Simulation summary

Calculations on Zr2S3Se (P3m1) with GFN1-xTB (tight binding) (remark: doubtful: it relaxed to a cell whose proportions differ from the given one's by over 8%) yield a density of states within about 0.4 eV of the Fermi level of 0.575 states/eV per atom.
Calculations on a (100)-oriented surface of monoclinic ordered TiSi$_{0.5}$Ge$_{0.5}$ (C2/m, monoclinic) (4.3 Å film) with DFT (LDA) yield a density of states within about 0.2 eV of the Fermi level of 0.523 states/eV per atom.
Calculations on trigonal Mg$_3$Si$_2$GeN$_3$P$_3$ (P31m, trigonal) with DFT-r2SCAN (remark: doubtful) yield an electron effective mass of 0.47 electron masses.
Calculations on a neutral Cd vacancy in CdZnSSe (R3m) (28-atom cell, from the pure elements) with DFT-PBEsol yield a formation energy of 3.62 eV.
Calculations on spinel CuTi2S4 (Fd-3m) with SevenNet-0 (machine-learned potential) yield a volume of 18.0 Å³ per atom. Experiment gives it a volume of 17.89 Å³/atom (293 K, diffraction).
With DFT-PBEsol, we obtain for the (001) surface of Li2AgSn2 (I41/amd) (19.8 Å film) a work function of 3.96 eV.
With EAM (force field), we obtain for monoclinic Co$_2$AgCu (Cm, monoclinic) (remark: without LO-TO splitting) a highest zone-center phonon of 261 cm⁻¹.
With HSE06@PBE, we obtain for a (100)-oriented surface of orthorhombic Ag$_3$Cl$_2$Br (Immm, orthorhombic) (8.0 Å film) an electron affinity of 4.34 eV.
With DFT-PBE, we obtain for a (11$\bar{2}$0)-oriented surface of trigonal GeSi$_2$C$_2$Sn (P3m1, trigonal) (3.5 Å film) an electron affinity of 4.06 eV.
Calculations on a (001)-oriented surface of orthorhombic Ru$_2$Rh (Cmcm, orthorhombic) (10.7 Å film) with DFT-PBEsol yield a work function of 5.24 eV.
Calculations on cubic KNaTaAsO$_6$ (F$\bar{4}$3m, cubic) with DFT-HSE06 (remark: doubtful: it includes the strain energy of another functional's geometry) yield an energy of mixing from Na2TaAsO6 and K2TaAsO6 in the R-3 structure of 8.389 meV/atom.
With DFT-PBE, we obtain for the (010) surface of ZrTiN2 (Pmmn) (8.8 Å film) a density of states within about 0.2 eV of the Fermi level of 0.415 states/eV per atom.
With DFT-PBEsol, we obtain for a (11$\bar{2}$0)-oriented surface of trigonal ordered Ga$_{0.5}$Al$_{0.5}$N (P3m1, trigonal) (4.8 Å film) a calculated smallest direct gap of 1.546 eV.
With DFT-PBE, we obtain for a (100)-oriented surface of orthorhombic RuCoNiSi$_6$ (Imm2, orthorhombic) (3.8 Å film) a density of states within about 0.2 eV of the Fermi level of 0.498 states/eV per atom.
Calculations on the (001) surface of AuSb2 (Pa-3) (13.3 Å film) with r2SCAN+rVV10 yield a work function of 4.55 eV.
Calculations on an isolated sheet of hexagonal BN (boron nitride) (P$\bar{6}$m2, hexagonal) (1 layer) with DFT-PBEsol yield an ionization energy of 5.92 eV.
With DFT-PBE, we obtain for a (100)-oriented surface of monoclinic InGaO$_3$ (6.5 Å film) an electron affinity of 4.96 eV.
With PET-MAD-S 1.6 (machine-learned potential), we obtain for the (11-20) surface of rhombohedral Sb (R-3m) (4.4 Å film) a surface energy of 0.30 J/m².
Calculations on an isolated sheet of ordered GeTe$_{0.5}$S$_{0.5}$ with PW91 yield an electron affinity of 3.39 eV.
With PW91, we obtain for a neutral missing W atom (VW) in tetragonal WGeSi (I4mm, tetragonal) (27-atom cell, from the pure elements) (remark: doubtful: it includes the strain energy of another functional's geometry) a formation energy of 1.95 eV.
Calculations on rhombohedral AgBiPI (R3m, rhombohedral) with MACE-MPA-0 (machine-learned potential) yield a bulk modulus of 21 GPa.
With DFT-PBE, we obtain for In3GaSe5S (P1) a mean distance from Se to its 4 nearest neighbours of 2.760 Å.
With MACE-MPA-0 (machine-learned potential), we obtain for trigonal Co$_2$Cu (P$\bar{3}$m1, trigonal) (remark: without LO-TO splitting) a highest zone-center phonon of 247 cm⁻¹.
Calculations on a (100)-oriented surface of tetragonal Si$_3$CGe$_2$ (I$\bar{4}$m2, tetragonal) (9.1 Å film) with DFT-PBE yield a work function of 4.71 eV.
Calculations on W incorporated on the Mo sublattice (WMo) in wolframite-type manganese molybdate (P2/c, monoclinic) (1 in 4) with DFT-HSE06 yield a calculated gap between filled and empty levels of 1.644 eV, a net spin moment of the cell of 0.000 μB and a largest spin moment on one atom of 4.430 μB.
With revPBE, we obtain for trigonal CdZn$_3$S$_2$Se$_2$ (P3m1, trigonal) a hole mass (harmonic mean over directions) of 0.364 m_e.
Calculations on a (010)-oriented surface of orthorhombic ordered Ta$_{0.5}$Nb$_{0.5}$Sb (Imm2, orthorhombic) (7.5 Å film) with DFT (LDA) yield a work function of 4.73 eV.
With PBE0@PBE, we obtain for monoclinic K$_2$WO$_4$ (dipotassium tungstate) (C2/m, monoclinic) a calculated band gap of 6.96 eV.
Calculations on a (001)-oriented surface of orthorhombic TaNiB$_2$ (Pnma, orthorhombic) (4.1 Å film) with DFT-PBEsol yield a density of states within about 0.2 eV of the Fermi level of 0.578 states/eV per atom.
Calculations on a (110)-oriented surface of orthorhombic ordered W$_{0.5}$Mo$_{0.5}$Si$_2$ (Cmme, orthorhombic) (3.9 Å film) with DFT-r2SCAN yield a work function of 5.04 eV.
Calculations on Sr incorporated on the Rb sublattice (SrRb) in tetragonal RbAu$_4$In$_2$ (I4/mcm, tetragonal) (1 in 4) with DFT-r2SCAN yield a substitution energy of -1.19 eV.
With PBE0@PBE, we obtain for an isolated sheet of orthorhombic Sb$_2$Se$_3$ (antimony triselenide) (Pnma, orthorhombic) (2 layers) a calculated smallest direct gap of 1.972 eV. In the lab, bulk Sb2Se3 (orthorhombic, Pnma) shows a smallest direct gap of 1.17 eV (298 K).